[r2SCAN0] ZrSnS3 (Pnma): theoretical smallest direct gap = 2.54 eV [measured: band gap = 1.16 eV (powder, optical measurement)]